Simulation summary

With HSE06+D3(BJ), we obtain for 1T-titanium(IV) telluride (+0.5% uniaxial strain along [1-100]) a volume of 24.5 Å³ per atom. Experiment gives unstrained TiTe2 (P-3m1) a volume of 26.76 Å³/atom (diffraction).
Calculations on monoclinic VPt2Ni2 (space group C2/m, monoclinic) with PBEsol yield a volume of 12.7 Å³ per atom.
Calculations on orthorhombic Ge8SiC (space group Imm2, orthorhombic) (-2.4% biaxial strain in the (001) plane) with HSE06 yield a volume of 19.5 Å³ per atom.
With MACE-MPA-0 (machine-learned potential), we obtain for rhombohedral ScLiS2 (space group R3m, rhombohedral) a volume of 20.3 Å³ per atom.
Calculations on rhombohedral NaSbSe2 (space group R-3m, rhombohedral) with r2SCAN yield a volume of 25.8 Å³ per atom.
Calculations on tetragonal Y2NbVO8 (space group I-4m2, tetragonal) with PET-MAD-S 1.6 (machine-learned potential) yield a volume of 13.9 Å³ per atom.
With PET-OMat-S (machine-learned potential), we obtain for trigonal PbHgSnS3 (space group P3m1, trigonal) a volume of 24.6 Å³ per atom.
Calculations on orthorhombic TiPt4Al (space group Cmmm, orthorhombic) with r2SCAN yield a volume of 15.1 Å³ per atom.
With r2SCAN, we obtain for hexagonal PtPb a volume of 22.3 Å³ per atom. In the lab, it shows a volume of 21.49 Å³/atom (diffraction).
Calculations on tetragonal MoGaO4 (space group I41md, tetragonal) with r2SCAN yield a volume of 10.6 Å³ per atom.
With r2SCAN, we obtain for orthorhombic Pb3S2Se (space group Immm, orthorhombic) a volume of 27.6 Å³ per atom.
With PBEsol, we obtain for tetragonal scheelite bismuth orthovanadate (-1% biaxial strain in the (001) plane) a volume of 12.5 Å³ per atom. When unstrained BiVO4 (Pbcn) is measured, the volume is 13.51 Å³/atom (diffraction).
With r2SCAN, we obtain for Sr2MgS3 (space group P-3m1) a volume of 24.0 Å³ per atom.
Calculations on TiFeO3 (space group Amm2) with PBEsol yield a volume of 11.4 Å³ per atom. When TiFeO3 (R-3) is measured, the volume is 10.53 Å³/atom (diffraction).
With r2SCAN, we obtain for GeSi5C6 (space group R3) a volume of 10.6 Å³ per atom.
With GFN1-xTB (tight binding), we obtain for trigonal Ga5AlP4As2 (space group P3m1, trigonal) (+1% uniaxial strain along [11-20]) a volume of 24.0 Å³ per atom.
With HSE06, we obtain for monoclinic KRbAg2ZrTe4 (space group P2, monoclinic) a volume of 35.5 Å³ per atom.
With MS-PBEl, we obtain for rhombohedral CdGaSbSe (space group R3m, rhombohedral) (-3% biaxial strain in the (0001) plane) a volume of 28.0 Å³ per atom.
Calculations on hexagonal CdZnS2 (space group P63mc, hexagonal) with PET-MAD-S 1.6 (machine-learned potential) yield a volume of 22.4 Å³ per atom.
With PBEsol, we obtain for Ba3SnO (space group Imma) a volume of 31.3 Å³ per atom. Experimentally, Ba3SnO (Pm-3m) has a volume of 32.34 Å³/atom (diffraction).
Calculations on cubic MgMo2O4 (space group Fd-3m, cubic) (at 3 GPa) with PBEsol yield a volume of 10.8 Å³ per atom.
Calculations on trigonal Sc5YO9 (space group P3m1, trigonal) with PET-OMAD-S+D3(BJ) (machine-learned potential) yield a volume of 11.0 Å³ per atom.
Calculations on tetragonal Sc5Co4Ni (space group P4/mmm, tetragonal) (+2.4% uniaxial strain along [100]) with PBEsol yield a volume of 14.8 Å³ per atom.
With r2SCAN, we obtain for Ca2V2O7 (space group P-1) a volume of 13.1 Å³ per atom.
Calculations on rhombohedral CoPdGe2Si2 (space group R-3m, rhombohedral) with HSE06 yield a volume of 15.0 Å³ per atom.
Calculations on monoclinic silver plumbite (space group C2/c, monoclinic) with PBEsol yield a volume of 17.0 Å³ per atom. Experimentally, it has a volume of 17.30 Å³/atom (diffraction).
Calculations on tetragonal HfTiAu2 (space group P4mm, tetragonal) (at 5 GPa) with mBEEF yield a volume of 17.1 Å³ per atom.
Calculations on cubic Mg6TiO8 (space group Fm-3m, cubic) (-1.5% uniaxial strain along [001]) with HSE06 yield a volume of 9.9 Å³ per atom.
With LDA, we obtain for tetragonal Al2GeTe (space group I-42d, tetragonal) a volume of 26.0 Å³ per atom.
Calculations on monoclinic KNa2PO3S (space group Cm, monoclinic) (-0.5% biaxial strain in the (001) plane) with PBEsol yield a volume of 16.3 Å³ per atom.
With LDA, we obtain for tetragonal Ga2Se2Te (space group I41md, tetragonal) (+1.5% biaxial strain in the (100) plane) a volume of 28.0 Å³ per atom. Experimentally, unstrained Ga2Se2Te (I41md) has a volume of 28.26 Å³/atom (diffraction).
With r²SCAN-L, we obtain for orthorhombic Al2Ir (space group Pmmm, orthorhombic) a volume of 14.2 Å³ per atom.